{"compound": "Ge2Si", "space_group": "I4/mcm", "method": "AM05", "theoretical energy gap [eV]": 0.0}
{"compound": "ordered NaIn0.5Al0.5Se2", "space_group": "I-4", "method": "PBEsol", "static dielectric constant": 9}
{"compound": "MnCoGe", "space_group": "P63/mmc", "system": "-2.25% uniaxial strain along [11-20], other dimensions held", "method": "r2SCAN", "DOS within ~0.2 eV of EF [states/eV per atom]": 0.415, "spin polarization around the Fermi energy [%]": -5.65, "maximum local spin moment [μ_B]": 3.617, "observed": "MnCoGe (hexagonal Ni2In-type, P63/mmc): ordered moment = 2.4 μB (for Mn, NMR)"}
{"compound": "Ba2YFe3O8", "space_group": "P4/mmm", "system": "-1.5% (100) biaxial strain", "method": "r2SCAN", "theoretical energy gap [eV]": 0.0}
{"compound": "Re5Fe3", "space_group": "Cmmm", "system": "lattice parameters set to Mn5Fe3 values", "method": "HSE06", "DOS within ~0.2 eV of EF [states/eV per atom]": 0.482}
{"compound": "Ru2VO6", "space_group": "P42/mnm", "system": "on the lattice of Ta2VO6", "method": "LDA", "DOS within ~0.4 eV of EF [states/eV per atom]": 0.868}
{"compound": "Ag2ScAlO4", "space_group": "P2/m", "method": "PBEsol", "formation energy per atom [eV atom⁻¹]": -2.1}
{"compound": "C20H28I2O4", "space_group": "P21/c", "method": "rVV10", "remark": "doubtful", "unit-cell edge length a [angstrom]": 7.232, "c-axis length [angstrom]": 10.78}
{"compound": "Ir4BSi", "space_group": "C2/m", "method": "r²SCAN+rVV10", "remark": "doubtful: it includes the strain energy of another functional's geometry", "formation energy per atom [eV atom⁻¹]": -0.2}
{"compound": "Ag3ZrF7", "space_group": "R3m", "method": "BEEF-vdW", "median of the optical transition energies [eV]": 9.129}
{"compound": "ordered PbSi2.5Ge1.5C2", "space_group": "R3m", "system": "under an applied pressure of 1 GPa", "method": "r2SCAN", "atomic volume [Å^3/atom]": 17}
{"compound": "C26H10F4S4", "space_group": "P21/c", "method": "r²SCAN+D3(BJ)", "maximum first-shell S–neighbour separation r_max [angstrom]": 1.762}
{"compound": "Sr3IrO6", "space_group": "Fm-3m", "method": "MACE-MPA-0 (machine-learned potential)", "remark": "without LO-TO splitting", "highest optical phonon frequency at Γ [1/cm]": 781}
{"compound": "CuAuAl2Te4", "space_group": "I-4", "system": "under an applied pressure of 2 GPa", "method": "r2SCAN", "atomic volume [Å^3/atom]": 28}
{"compound": "AgCuCoSn", "space_group": "Pmmm", "system": "applied [010]–[100] shear of +4.5%", "method": "SG4", "remark": "without LO-TO splitting", "highest optical phonon frequency at Γ [1/cm]": 235}
{"compound": "BaMg2Au2", "space_group": "I4/mmm", "system": "uniaxially strained by -0.75% along [001]", "method": "PBEsol", "theoretical energy gap [eV]": 0.0}